Simulation summary

## B1 CsBr, at 2 GPa
SCAN results
mean atomic volume: 43.1 A^3/atom

## PbZrO₃ (Amm2), -2.4% uniaxial strain along [100], other dimensions held
PBEsol results
calculated direct band gap: 2.868 eV

## TiSnS₃Te (P3m1), +0.5% biaxial strain in the (0001) plane
LAK results
remark: doubtful
DOS near EF (about ±0.2 eV): 0.135 states/eV per atom

## dhcp Al (P63/mmc), +3% biaxial strain in the (0001) plane, other dimensions held
PBE results
remark: without LO-TO splitting
highest optical phonon frequency at Γ: 294 cm-1

## SrTi₂ZrO₆ (P4/mmm)
r2SCAN results
mean atomic volume: 11.5 A^3/atom

## TaIrSi₂ (Pmn2₁)
PBE results
DOS near EF (about ±0.2 eV): 0.394 states/eV per atom

## L12 Pt₃Ga
SevenNet-l3i5 (machine-learned potential) results
E_form: -0.45 eV atom⁻¹
experimental value: formation enthalpy = -165 kJ/mol (powder, direct synthesis calorimetry at 1373 K)

## In₂GaAs₃ (I4̄m2), +3% biaxial strain in the (001) plane, other dimensions held
PBEsol results
strain energy Es: 17.67 meV/atom
average in-plane stress (σxx + σyy)/2 (tensile > 0): 3.397 GPa